First-principles data

| crystal | space group | system | theory | remark | result | measured |
|---|---|---|---|---|---|---|
| NbZr2HfSe8 | I4/mmm, no. 139 | - | MACE-MPA-0 (machine-learned potential) | - | lowest zone-centre optic mode frequency (negative when imaginary) -43.93 cm⁻¹ | - |
| InKBr3 | R3, no. 146 | using the KInCl3 cell parameters | r2SCAN0 | - | calculated bandgap 2.55 eV | - |
| CdHgS2 | P21/m | - | HSEsol | - | effective mass of electrons 0.20 m₀ | - |
| AgNi2Co3Sb6 | R-3, no. 148 | - | HSE06 hybrid DFT | doubtful: it includes the strain energy of another functional's geometry | formation energy from the elements -0.02 eV/atom | - |
| coesite (SiO2) | - | under biaxial strain of -1.6% in the (010) plane | DFT (PBEsol) | doubtful | hole conductivity effective mass (directional harmonic mean) 3.516 m₀ | - |
| Al4CaBaSe4Te4 | C222, no. 21 | +0.75% [010] uniaxial strain | PET-OMAD-S (machine-learned potential) | - | V/N 29.8 Å^3/atom | - |
| PdPt2IrSi4 | Pm, no. 6 | - | DFT (PBEsol) | - | V/N 14.6 Å^3/atom | - |
| AgAlSiS4 | I-4 | - | HSE06 hybrid DFT | - | formation energy from the elements -0.81 eV/atom | - |
| AlTi4N3 | P63/mmc, no. 194 | under biaxial strain of +2.4% in the (0001) plane | DFT (PBEsol) | - | unit cell dimension a 3.036 Å; unit cell dimension c 22.94 Å; crystallographic density Dx 4.723 g cm⁻³; mean NN distance 2.186 Å; smallest first-neighbour distance of nitrogen 2.070 Å; longest N bond length in the first coordination shell 2.141 Å | unstrained AlTi4N3 (413 MAX phase, P63/mmc): density 4.7 g/cm³; unstrained AlTi4N3 (P63/mmc): a = 2.988, c = 23.372 Å (Rietveld refinement of neutron and X-ray powder diffraction) |
| InPd4 | Imma, no. 74 | - | HSE03 | - | calculated bandgap 0.00 eV | - |
| Li3AsO4 | P-43n, no. 218 | +3% (001) biaxial strain, out-of-plane dimension fixed | LAK | - | calculated bandgap 4.86 eV | - |
| Sn2Cu3NiCo2 | Pm, no. 6 | +1% [001] uniaxial strain | r2SCAN meta-GGA | - | magnetization M 0.36 μ_B/atom | - |